## BiB$_3$S$_6$ [P2$_1$/c, monoclinic]
a learned potential, harmonic, on a structure that the potential relaxed and DFT didn't results
lowest Γ-point optical phonon frequency from a machine-learned potential (negative if imaginary): 21 cm-1
maximum phonon frequency at Γ from a machine-learned interatomic potential (no NAC): 1007 cm-1
lowest phonon frequency at cell-doubling wavevectors from a machine-learning potential (negative if imaginary): 12 cm-1
MLIP minimum phonon frequency ω$_{min}$ (negative if imaginary, otherwise 0): 0 cm-1
phonon ω$_{max}$ (MLIP): 1012 cm-1
average phonon frequency from a machine-learning interatomic potential: 364 cm-1

## Rb$_2$ZrAs$_2$ [Ibam, orthorhombic]
a learned potential, harmonic, on a structure that the potential relaxed and DFT didn't results
lowest Γ-point optical phonon frequency from a machine-learned potential (negative if imaginary): 47 cm-1
maximum phonon frequency at Γ from a machine-learned interatomic potential (no NAC): 298 cm-1
lowest phonon frequency at cell-doubling wavevectors from a machine-learning potential (negative if imaginary): 13 cm-1
MLIP minimum phonon frequency ω$_{min}$ (negative if imaginary, otherwise 0): 0 cm-1
phonon ω$_{max}$ (MLIP): 300 cm-1
average phonon frequency from a machine-learning interatomic potential: 114 cm-1

## HfNiH$_3$ [Cmcm, orthorhombic], element: H
PET-MAD, harmonic (on a structure that the potential relaxed and DFT didn't) results
lowest Γ-point optical phonon frequency from a machine-learned potential (negative if imaginary): 85 cm-1
maximum phonon frequency at Γ from a machine-learned interatomic potential (no NAC): 1333 cm-1
lowest phonon frequency at cell-doubling wavevectors from a machine-learning potential (negative if imaginary): 55 cm-1
MLIP minimum phonon frequency ω$_{min}$ (negative if imaginary, otherwise 0): 0 cm-1
phonon ω$_{max}$ (MLIP): 1341 cm-1
average phonon frequency from a machine-learning interatomic potential: 660 cm-1

## Na$_4$Tl$_{15}$Te$_{20}$ [I4, tetragonal], element: Na
a learned potential, harmonic, on a structure that the potential relaxed and DFT didn't results
lowest Γ-point optical phonon frequency from a machine-learned potential (negative if imaginary): 25 cm-1
maximum phonon frequency at Γ from a machine-learned interatomic potential (no NAC): 158 cm-1
lowest phonon frequency at cell-doubling wavevectors from a machine-learning potential (negative if imaginary): 16 cm-1
MLIP minimum phonon frequency ω$_{min}$ (negative if imaginary, otherwise 0): 0 cm-1
phonon ω$_{max}$ (MLIP): 158 cm-1
average phonon frequency from a machine-learning interatomic potential: 78 cm-1

## CsInSnTe$_4$ [I222, orthorhombic], element: In
PET-OMAD, harmonic (on a structure that the potential relaxed and DFT didn't) results
lowest Γ-point optical phonon frequency from a machine-learned potential (negative if imaginary): -13 cm-1
maximum phonon frequency at Γ from a machine-learned interatomic potential (no NAC): 201 cm-1
lowest phonon frequency at cell-doubling wavevectors from a machine-learning potential (negative if imaginary): -12 cm-1
MLIP minimum phonon frequency ω$_{min}$ (negative if imaginary, otherwise 0): -13 cm-1
phonon ω$_{max}$ (MLIP): 204 cm-1

## BaSbO$_3$ [Pm$\bar{3}$m, cubic]
PET-OMAD, harmonic (on a structure that the potential relaxed and DFT didn't) results
lowest Γ-point optical phonon frequency from a machine-learned potential (negative if imaginary): 92 cm-1
maximum phonon frequency at Γ from a machine-learned interatomic potential (no NAC): 387 cm-1
lowest phonon frequency at cell-doubling wavevectors from a machine-learning potential (negative if imaginary): -567 cm-1
MLIP minimum phonon frequency ω$_{min}$ (negative if imaginary, otherwise 0): -567 cm-1
phonon ω$_{max}$ (MLIP): 474 cm-1
octahedral rotation mode frequency from a machine-learning interatomic potential (negative values denote imaginary modes): -43 cm-1
measured: BaSbO3 (breathing-distorted cubic perovskite, Fm-3m): highest zone-centre phonon = 672 cm⁻¹ (powder, Raman scattering)

## KMg$_2$Cd$_2$As$_3$ [R$\bar{3}$m, rhombohedral], element: K
PET-MAD, harmonic (on a structure that the potential relaxed and DFT didn't) results
lowest Γ-point optical phonon frequency from a machine-learned potential (negative if imaginary): 47 cm-1
maximum phonon frequency at Γ from a machine-learned interatomic potential (no NAC): 334 cm-1
lowest phonon frequency at cell-doubling wavevectors from a machine-learning potential (negative if imaginary): 27 cm-1
MLIP minimum phonon frequency ω$_{min}$ (negative if imaginary, otherwise 0): 0 cm-1
phonon ω$_{max}$ (MLIP): 334 cm-1
average phonon frequency from a machine-learning interatomic potential: 147 cm-1

## LuBiS$_3$ [R3c, rhombohedral]
PET-MAD, harmonic (on a structure that the potential relaxed and DFT didn't) results
lowest Γ-point optical phonon frequency from a machine-learned potential (negative if imaginary): 43 cm-1
maximum phonon frequency at Γ from a machine-learned interatomic potential (no NAC): 333 cm-1
lowest phonon frequency at cell-doubling wavevectors from a machine-learning potential (negative if imaginary): 33 cm-1
MLIP minimum phonon frequency ω$_{min}$ (negative if imaginary, otherwise 0): 0 cm-1
phonon ω$_{max}$ (MLIP): 334 cm-1
average phonon frequency from a machine-learning interatomic potential: 157 cm-1

## TaRhGe [Pnma, orthorhombic], element: Ge
a learned potential, harmonic, on a structure that the potential relaxed and DFT didn't results
lowest Γ-point optical phonon frequency from a machine-learned potential (negative if imaginary): 90 cm-1
maximum phonon frequency at Γ from a machine-learned interatomic potential (no NAC): 293 cm-1
lowest phonon frequency at cell-doubling wavevectors from a machine-learning potential (negative if imaginary): 58 cm-1
MLIP minimum phonon frequency ω$_{min}$ (negative if imaginary, otherwise 0): 0 cm-1
phonon ω$_{max}$ (MLIP): 300 cm-1
average phonon frequency from a machine-learning interatomic potential: 178 cm-1

## Ta$_2$FeNiH$_6$ [Amm2, orthorhombic], element: H
a learned potential, harmonic, on a structure that the potential relaxed and DFT didn't results
lowest Γ-point optical phonon frequency from a machine-learned potential (negative if imaginary): 84 cm-1
maximum phonon frequency at Γ from a machine-learned interatomic potential (no NAC): 1613 cm-1
lowest phonon frequency at cell-doubling wavevectors from a machine-learning potential (negative if imaginary): 47 cm-1
MLIP minimum phonon frequency ω$_{min}$ (negative if imaginary, otherwise 0): 0 cm-1
phonon ω$_{max}$ (MLIP): 1614 cm-1
average phonon frequency from a machine-learning interatomic potential: 726 cm-1

## Ba$_2$AuAs [Fm$\bar{3}$m, cubic], element: Ba
PET-OMAD, harmonic (on a structure that the potential relaxed and DFT didn't) results
lowest Γ-point optical phonon frequency from a machine-learned potential (negative if imaginary): 54 cm-1
maximum phonon frequency at Γ from a machine-learned interatomic potential (no NAC): 104 cm-1
lowest phonon frequency at cell-doubling wavevectors from a machine-learning potential (negative if imaginary): 35 cm-1
MLIP minimum phonon frequency ω$_{min}$ (negative if imaginary, otherwise 0): 0 cm-1
phonon ω$_{max}$ (MLIP): 136 cm-1
average phonon frequency from a machine-learning interatomic potential: 72 cm-1

## Ca2MgGe2O7 [P-421m]
a learned potential, harmonic, on a structure that the potential relaxed and DFT didn't results
lowest Γ-point optical phonon frequency from a machine-learned potential (negative if imaginary): -75 cm-1
maximum phonon frequency at Γ from a machine-learned interatomic potential (no NAC): 895 cm-1
lowest phonon frequency at cell-doubling wavevectors from a machine-learning potential (negative if imaginary): -76 cm-1
MLIP minimum phonon frequency ω$_{min}$ (negative if imaginary, otherwise 0): -77 cm-1
phonon ω$_{max}$ (MLIP): 906 cm-1

## CsRb2Au3 [Cmcm], element: Cs
a learned potential, harmonic, on a structure that the potential relaxed and DFT didn't results
lowest Γ-point optical phonon frequency from a machine-learned potential (negative if imaginary): 20 cm-1
maximum phonon frequency at Γ from a machine-learned interatomic potential (no NAC): 92 cm-1
lowest phonon frequency at cell-doubling wavevectors from a machine-learning potential (negative if imaginary): 16 cm-1
MLIP minimum phonon frequency ω$_{min}$ (negative if imaginary, otherwise 0): 0 cm-1
phonon ω$_{max}$ (MLIP): 94 cm-1
average phonon frequency from a machine-learning interatomic potential: 53 cm-1

## Ti5Ta2Ge [P4/mmm]
a learned potential, harmonic, on a structure that the potential relaxed and DFT didn't results
lowest Γ-point optical phonon frequency from a machine-learned potential (negative if imaginary): -25 cm-1
maximum phonon frequency at Γ from a machine-learned interatomic potential (no NAC): 260 cm-1
lowest phonon frequency at cell-doubling wavevectors from a machine-learning potential (negative if imaginary): -78 cm-1
MLIP minimum phonon frequency ω$_{min}$ (negative if imaginary, otherwise 0): -78 cm-1
phonon ω$_{max}$ (MLIP): 273 cm-1

## Li$_2$WO$_4$·H$_2$O [P2$_1$, monoclinic]
a learned potential, harmonic, on a structure that the potential relaxed and DFT didn't results
lowest Γ-point optical phonon frequency from a machine-learned potential (negative if imaginary): 61 cm-1
maximum phonon frequency at Γ from a machine-learned interatomic potential (no NAC): 3770 cm-1
lowest phonon frequency at cell-doubling wavevectors from a machine-learning potential (negative if imaginary): 28 cm-1
MLIP minimum phonon frequency ω$_{min}$ (negative if imaginary, otherwise 0): 0 cm-1
phonon ω$_{max}$ (MLIP): 3773 cm-1
average phonon frequency from a machine-learning interatomic potential: 662 cm-1

## HfGe$_2$ [Cmcm, orthorhombic], element: Ge
PET-OMAD, harmonic (on a structure that the potential relaxed and DFT didn't) results
lowest Γ-point optical phonon frequency from a machine-learned potential (negative if imaginary): 82 cm-1
maximum phonon frequency at Γ from a machine-learned interatomic potential (no NAC): 242 cm-1
lowest phonon frequency at cell-doubling wavevectors from a machine-learning potential (negative if imaginary): 55 cm-1
MLIP minimum phonon frequency ω$_{min}$ (negative if imaginary, otherwise 0): 0 cm-1
phonon ω$_{max}$ (MLIP): 243 cm-1
average phonon frequency from a machine-learning interatomic potential: 150 cm-1